Computed values

formula & space group & method & atomic volume [Å³ per atom] & expt. \\
\hline
β-Sr$_{2}$GeN$_{2}$ & - & r2SCAN meta-GGA & 18.8 & Sr2GeN2 (P42/mbc): volume 18.74 Å³/atom (diffraction) \\
ZrTi2Ni4Sb4 & I-42m & r2SCAN meta-GGA & 18.9 & - \\
triclinic C$_{18}$H$_{14}$N$_{4}$O$_{6}$Zn & P-1 & r²SCAN+rVV10 & 9.3 & volume 9.82 Å³/atom (296 K, diffraction) \\
tetragonal PdAuAl$_{4}$ & P4/mmm & r2SCAN meta-GGA & 17.6 & - \\
tetragonal Eu$_{2}$NiH$_{6}$ & I4/mmm & r2SCAN meta-GGA & 9.9 & - \\
orthorhombic Y$_{4}$Au$_{10}$Cd$_{3}$ & Cmce & r2SCAN meta-GGA & 20.5 & - \\
orthorhombic Sc$_{6}$Co$_{2}$Te & Immm & r2SCAN meta-GGA & 20.5 & - \\
monoclinic Fe$_{2}$Ir & C2/m & r2SCAN meta-GGA & 12.9 & - \\
tetragonal Sr$_{5}$Si$_{3}$F & I4/mcm & r2SCAN meta-GGA & 28.5 & - \\
rhombohedral Rb$_{3}$Tl$_{3}$CaCl$_{8}$ & R-3m & r²SCAN+rVV10 & 35.0 & - \\
tetragonal LaCuCl$_{4}$ & I4$_{1}$/amd & r²SCAN+rVV10 & 26.8 & - \\
monoclinic FrVTe$_{2}$ & C2/c & r²SCAN+rVV10 & 40.6 & - \\
tetragonal KIn(C$_{2}$O$_{4}$)$_{2}$·4H$_{2}$O & I4$_{1}$/a & r²SCAN+rVV10 & 10.2 & volume 10.54 Å³/atom (diffraction) \\
CaLaCuSeS2 & Cmcm & r2SCAN meta-GGA & 23.9 & - \\
tetragonal Rh$_{2}$PtZn$_{3}$ & P4/mmm & r2SCAN meta-GGA & 13.5 & - \\
tetragonal Ir$_{5}$Zn$_{2}$AlB$_{2}$ & P4/mbm & r2SCAN meta-GGA & 12.6 & - \\
Ag3F8Ru & C222, orthorhombic & r2SCAN meta-GGA & 18.1 & - \\
tetragonal FrCuF$_{4}$ & P4/mbm & r2SCAN meta-GGA & 17.4 & - \\
monoclinic Ca$_{3}$Pd$_{2}$Au$_{4}$ & C2/m & r2SCAN meta-GGA & 22.1 & - \\
triclinic NaCaFe$_{2}$Si$_{4}$O$_{12}$ & P1 & r²SCAN+U & 11.0 & - \\
triclinic CuGaI$_{3}$Cl & P1 & r²SCAN+rVV10 & 33.1 & - \\
Sc3CuGa5 & P-62m & r2SCAN meta-GGA & 17.0 & - \\
monoclinic HfTi$_{2}$Pd$_{4}$As$_{4}$ & Pm & r2SCAN meta-GGA & 17.1 & - \\
trigonal AuInTe$_{2}$ & P3m1 & r²SCAN+rVV10 & 32.4 & - \\
rhombohedral strontium hexafluorogermanate & R-3m & r2SCAN meta-GGA & 12.4 & - \\
tetragonal MgTiRh$_{4}$Zn$_{2}$ & P4/mmm & r2SCAN meta-GGA & 13.9 & - \\
triclinic FeCo$_{7}$Ni$_{4}$ & P-1 & r2SCAN meta-GGA & 10.9 & - \\
Pd2Pt6Sn & P42/mnm & r2SCAN meta-GGA & 15.6 & - \\
Cr2Rh8Zn & C2/m & r2SCAN meta-GGA & 13.6 & - \\
monoclinic CoPdP$_{2}$O$_{7}$ & C2 & r²SCAN+U & 11.6 & - \\
Ba2MoO5 & I4mm & r2SCAN meta-GGA & 18.4 & - \\
cubic Ba$_{3}$RhBi & Pm-3m & r²SCAN+rVV10 & 38.5 & - \\